Computed values

vdW-DF-C09 predicts that fcc Ag has an average volume per atom of 16.8 Å³ per atom. Experiment gives Ag (Fm-3m) a volume of 17.05 Å³/atom (293 K, diffraction).